Computed values

## WP2 (space group Cmc21), +2% biaxial strain in the (001) plane
HISS results
calculated band-gap energy: 0.0 eV
expt.: unstrained WP2 (Cmc21): band gap = 0 eV (a metal, no gap)

## BAlAs2 (space group Pmm2), -3% biaxial strain in the (001) plane
SCAN+rVV10 results
mean atomic volume: 17 Å3/atom

## Be4 Hg2 S3 Se3 (space group P3m1, #156)
SOGGA results
frequency of the lowest Γ-point optical mode (negative values denote imaginary frequencies): 24.59 1/cm

## calcium tungsten oxide Ca₃W₂O₉ (space group R3̄m, #166)
PBEsol results
bulk modulus B_0: 125 GPa

## intermetallic La₂CoSn (space group R3m, #160)
AM05 results
mean carrier speed at the Fermi energy: 2.276 10⁵ m/s

## Rh2ZnGe (space group P4/mmm)
r2SCAN results
ρ: 10.52 g/cm³
mean NN distance: 2.586 angstrom
cell parameter a: 3.004 angstrom
unit cell dimension c: 6.015 angstrom
average nearest-neighbor distance at the 8-coordinate Ge site: 2.568 angstrom

## Ba2NF (space group R-3m)
rev-vdW-DF2 results
mean atomic volume: 23 Å3/atom

## InAlGa2P4 (space group Amm2)
HSE06 results
mean atomic volume: 22 Å3/atom

## Ba2Ca4HfO8 (space group I4/mmm)
MACE-MPA-0 (machine-learned potential) results
remark: doubtful: the cell and its end members may not have kept one structure
alloy formation enthalpy from the Fm3̄m parent compounds Ba₆HfO₈ and Ca₆HfO₈: 144.5 meV atom⁻¹

## scandium indium selenide ScInSe₂ (space group P6₃/mmc, #194), on the lattice of ScInS2
MACE-MPA-0 (machine-learned potential) results
frequency of the lowest Γ-point optical mode (negative values denote imaginary frequencies): 47.02 1/cm

## dilithium sulfide (space group Pnma, #62), -1% biaxial strain in the (100) plane
PBEsol results
remark: without LO-TO splitting
highest optical phonon frequency at Γ: 484 1/cm
expt.: unstrained Li2S (Fm-3m): highest zone-centre phonon = 373 cm⁻¹ (powder, Raman spectroscopy)

## TiPtNiZn (space group I-4m2), -2.25% uniaxial strain along [100]
LAK results
mean carrier speed at the Fermi energy: 2.018 10⁵ m/s